Task: estimate the HSE06@PBE result for the AlInPAs(11$\bar{2}$0) surface (space group No. 160) (slab thickness = 8.2 Å).
Answer: electron affinity 3.80 eV

Task: estimate the SevenNet-0 (machine-learned potential) result for NiTiGeSi (space group No. 31).
Answer: formation energy -0.47 eV/atom

Task: estimate the LDA result for the Ta-W compound TaW (space group No. 6).
Answer: density of states within about 0.4 eV of the Fermi level 0.640 states/eV per atom

Q: What does LDA give for a substitutional phosphorus impurity at the selenium site (P$_{\mathrm{Se}}$) (next to 3 Ti) in a sheet of tantalum titanium selenide TaTi$_2$Se$_6$ (16.7% P doping)?
A: The density of states within about 0.4 eV of the Fermi level is 0.293 states/eV per atom.

Task: estimate the PBEsol result for the (10-10) surface of RuNiSi (space group P-62m) (5.8 Å film).
Answer: density of states within about 0.2 eV of the Fermi level 1.100 states/eV per atom

Q: What does PBE give for a neutral carbon-on-silicon antisite (C$_{\mathrm{Si}}$) in MoSiC$_2$ (space group No. 186) (32-atom simulation cell)?
A: The mean outward shift of the defect site's first shell of neighbours is -0.233 Å and the largest shift of a host atom is 0.302 Å.

Task: estimate the PBEsol result for the TlBaSiH(11$\bar{2}$0) surface (space group No. 156) (slab thickness = 9.0 Å).
Answer: electron affinity 3.34 eV

Task: estimate the PET-OMAD-S (machine-learned potential) result for a neutral Cu interstitial in beta-PbO (space group Pbcm) (32-atom cell, Pb-rich) (remark: doubtful: it includes the strain energy of another functional's geometry).
Answer: formation energy 1.54 eV

Task: estimate the HSE06 result for a sheet of tetradymite-type Sb2SeTe2 (space group R-3m) (2 layers).
Answer: computed band gap 0.60 eV
Measurements on bulk Sb2SeTe2 (R-3m) find a band gap of 0.34 eV (296 K, optical transmission).

Q: What does PBE give for a (0001) slab of Ba-Pb compound BaPb$_3$ (space group No. 166) (slab thickness = 5.7 Å) (remark: doubtful: it includes the strain energy of another functional's geometry)?
A: The surface energy is 0.33 J/m2.

Task: estimate the r2SCAN+D3(BJ) result for the magnesium zinc cadmium chloride Mg$_2$ZnCdCl$_8$ (space group No. 2) (remark: doubtful: it includes the strain energy of another functional's geometry).
Answer: formation energy -1.78 eV/atom

Task: estimate the LDA result for a (110) slab of Co-Pd-Ni compound Co$_2$PdNi$_2$ (space group No. 107) (slab thickness = 5.3 Å).
Answer: magnetic moment 1.06 μB/atom

Q: What does PBEsol give for the AgSrSeF(100) surface (space group No. 129) (slab thickness = 6.3 Å)?
A: The electron affinity is 3.14 eV.

Task: estimate the PBEsol result for a (100) slab of chromium niobium oxide CrNbO$_4$ (space group No. 119) (slab thickness = 3.9 Å).
Answer: mean distance to the nearest neighbour 1.875 Å, distance between the film's outermost nuclei 2.798 Å and shortest distance between two atoms 1.803 Å

Q: What does optB88-vdW give for the D022 Al$_3$Nb(100) surface (slab thickness = 7.6 Å) (remark: doubtful: it includes the strain energy of another functional's geometry)?
A: The surface energy is 2.08 J/m2.

Q: What does PBEsol give for Bi$_2$O$_2$Te (space group No. 139)?
A: The formation energy is -0.95 eV/atom.

Task: estimate the PBEsol result for the LiSbTe$_2$(11$\bar{2}$0) surface (space group No. 164) (slab thickness = 4.3 Å).
Answer: surface energy 0.32 J/m2

Task: estimate the PBEsol result for a neutral P-on-Br antisite in Zn2PBr (space group R3m) (28-atom cell, from the pure elements).
Answer: formation energy 1.13 eV

Task: estimate the PBEsol result for the Mg$_4$Sb$_2$O(001) surface (space group No. 139) (slab thickness = 7.2 Å).
Answer: mean distance to the nearest neighbour 2.419 Å, distance between the film's outermost nuclei 4.455 Å and shortest distance between two atoms 2.157 Å

Task: estimate the PET-OMAD-S+D3(BJ) (machine-learned potential) result for sulvanite-type TaCu$_3$Se$_4$ (space group No. 215).
Answer: volume 20.4 Å³/atom

Q: What does HSE06@PBE give for the WZ GaAs(10$\bar{1}$0) surface (slab thickness = 10.6 Å)?
A: The computed band gap is 1.42 eV.
In experiments on bulk GaAs (sphalerite, F-43m), the band gap is 1.42 eV (298 K).

Task: estimate the PBEsol result for the (100) surface of HfZrN (space group Pmn21) (6.5 Å film).
Answer: work function 3.21 eV

Task: estimate the r2SCAN result for the B2 AlCo(110) surface (slab thickness = 12.0 Å).
Answer: work function 4.93 eV

Q: What does LDA give for a two-dimensional crystal of CrSBr (space group No. 59) (1L)?
A: The computed band gap is 0.24 eV.
In the lab, CrSBr (Pmmn) shows an optical gap of 1.32 eV (film, 7 layers, 4 K, micro-photoluminescence).